Simulation summary

* Al3InPAsSb2 in Amm2: r²SCAN formation energy -0.4 eV/atom
* Zr2S3Se in C2/m, sheet, 1 layer: r²SCAN+D3(BJ) electron affinity 5.2 eV
* BaAg$_{2}$Al(10-10) in P6$_{3}$/mmc, 7.9 Å thin film: GGA-PBEsol (remark: doubtful) density of states within about 0.2 eV of the Fermi level 0.704 states/eV per atom
* OsHCl$_{6}$ in C2/m: LDA (remark: doubtful) formation energy -0.9 eV/atom
* rhombohedral LaNiO$_{3}$, phosphorus atom occupying a nickel lattice site (P$_{Ni}$), site fraction 1/8: r²SCAN density of states within about 0.4 eV of the Fermi level 0.063 states/eV per atom, spin polarisation near the Fermi level 90.56 %, net spin moment of the cell 9 μB, largest spin moment on one atom 1.305 μB
* ZrTiZn4 in F-43m, neutral Zn vacancy, 24-atom cell: r²SCAN+D3(BJ) (remark: doubtful) net spin moment of the cell 9.981 μB
* Sr$_{8}$MgIn$_{2}$ in Immm, aluminum atom occupying an indium lattice site (Al$_{In}$), site fraction 1/6: r²SCAN lattice constant a 5.750 Å, lattice constant b 9.734 Å, lattice constant c 16.41 Å, mean distance from the doped site to its 10 nearest neighbours 3.664 Å, change in volume per atom -0.398 %
* TaCrN(10-10) in P31m, 13.1 Å thin film: HISS net magnetic moment 0.8 μB/atom
* antiperovskite Ca$_{3}$SnO: PBE0 onset of strong absorption (10 per μm) 1.126 eV, reflectance at 589 nm 32.88 %, refractive index at 589 nm 3.136, extinction coefficient at 589 nm 1.258, refractive index at 193 nm 1.245, extinction coefficient at 193 nm 1.796
* ordered TaWSe$_{3.5}$Te$_{0.5}$ in Pm, neutral antisite tellurium on the tantalum sublattice (Te$_{Ta}$) (next to 6 Se), 24-atom supercell: rVV10 density of states within about 0.4 eV of the Fermi level 0.479 states/eV per atom
* ZrVCu$_{2}$Ga$_{4}$ in P4mm: PBEsol+DMFT largest lasting moment of a d shell in the paramagnet 0.673 μB, largest instantaneous moment of a d shell 2.080 μB, mass enhancement of the quasiparticles 1.308
* L12 Ni3Sn, Re substituting for Sn, 1 in 8: PET-OMAD-S (machine-learned potential) substitution energy 1.0 eV
* Sc$_{3}$IrGa$_{3}$ in C2/m, neutral vacant gallium site (Va$_{Ga}$) (next to 1 Ga, 1 Ir and 7 Sc), 42-site supercell, all Δμ = 0 relative to the elemental phases: GGA-PBEsol formation energy 1.4 eV
* Pd$_{4}$AuSn(100) in C2/m, 8.4 Å thin film: rev-vdW-DF2 (remark: doubtful: it includes the strain energy of another functional's geometry) surface energy 1.6 J/m2
* V$_{2}$O$_{3}$(100) in C2/m, 19.9 Å thin film: GGA-PBEsol surface energy 1.1 J/m2
* layered Li$_{2}$Ti$_{3}$O$_{7}$, tantalum atom occupying a titanium lattice site (Ta$_{Ti}$) (site 3 of 3), site fraction 1/12: GGA-PBEsol substitution energy 1.4 eV
* U2PN2 in P-3m1: HSE (remark: doubtful: the cells may be in different spin or electronic states, so their differences needn't come from the stated change) density of states within about 0.4 eV of the Fermi level 0.279 states/eV per atom
* CsCu$_{2}$Cl$_{2}$I(100) in P2$_{1}$/m, 14.1 Å thin film: GGA-PBEsol ionization energy 4.5 eV
* Ta$_{4}$NbV$_{3}$C$_{8}$ in Pmm2, germanium atom occupying a carbon lattice site (Ge$_{C}$) (site 4 of 6), site fraction 1/16: rMS-RPBEl (remark: doubtful: it includes the strain energy of another functional's geometry) substitution energy 3.8 eV
* V$_{4}$O$_{3}$F$_{5}$ in Imm2, titanium atom occupying a vanadium lattice site (Ti$_{V}$) (next to 3 F and 3 O), site fraction 1/12: r²SCAN+D3(BJ) substitution energy -1.5 eV
* Co$_{2}$ZnSi(110) in P4/mmm, 7.6 Å thin film: r²SCAN density of states within about 0.2 eV of the Fermi level 0.756 states/eV per atom
* Na$_{2}$TiF$_{6}$ in P-31m, sulfur atom occupying a fluorine lattice site (S$_{F}$), site fraction 1/18: MS0 net spin moment of the cell 1 μB, largest spin moment on one atom 0.551 μB
* K$_{2}$ZnGe$_{2}$O$_{6}$ in C222$_{1}$, indium atom occupying a zinc lattice site (In$_{Zn}$), site fraction 1/4: r²SCAN+SOC computed widest gap near the Fermi level 3.107 eV, computed gap between filled and empty levels 0.000 eV
* Rb2PbO3 in Pnma: HSE lattice constant a 6.044 Å, lattice constant b 10.97 Å, lattice constant c 7.414 Å, density 5.758 g/cm³, mean distance to the nearest neighbour 2.334 Å, shortest distance between two atoms 2.019 Å; vs observed: a = 5.98, b = 10.8, c = 7.49 Å (diffraction, on the paper's own axes), density = 5.69 g/cm³ (directly measured, not X-ray density)
* V$_{2}$HfMoO$_{8}$ in Cmm2: HSE (remark: doubtful: it includes the strain energy of another functional's geometry) formation energy -2.6 eV/atom
* Nb$_{2}$Ru(10-10) in P-3m1, 3.9 Å thin film: MS1 work function 3.9 eV
* CaMgIn in I4/mmm, neutral oxygen interstitial defect (O$_{i}$), 30-atom supercell: HSE density of states within about 0.4 eV of the Fermi level 0.526 states/eV per atom
* ordered GaP$_{0.625}$As$_{0.375}$ in P3m1, neutral antisite phosphorus on the gallium sublattice (P$_{Ga}$) (site 3 of 8), 48-site supercell, all Δμ = 0 relative to the elemental phases: MACE-MPA-0+D3(BJ) (machine-learned potential) formation energy 1.6 eV
* PbTe(11-20) in P6$_{3}$/mmc, 13.5 Å thin film: HSE ionization energy 4.7 eV; vs observed: PbTe (Fm-3m): ionisation energy = 5 eV (photoemission threshold)
* CoPtNi$_{2}$(100) in I-4m2, 3.6 Å thin film: HISS (remark: doubtful: it includes the strain energy of another functional's geometry) surface energy 1.6 J/m2
* CuCoCr$_{4}$S$_{8}$ in F-43m, neutral vacant chromium site (Va$_{Cr}$), 28-atom supercell: PBEsol+DMFT largest lasting moment of a d shell in the paramagnet 3.034 μB, largest instantaneous moment of a d shell 3.283 μB
* CaAg$_{2}$GeS$_{2}$Se$_{2}$ in C2: HSE computed band gap 1.2 eV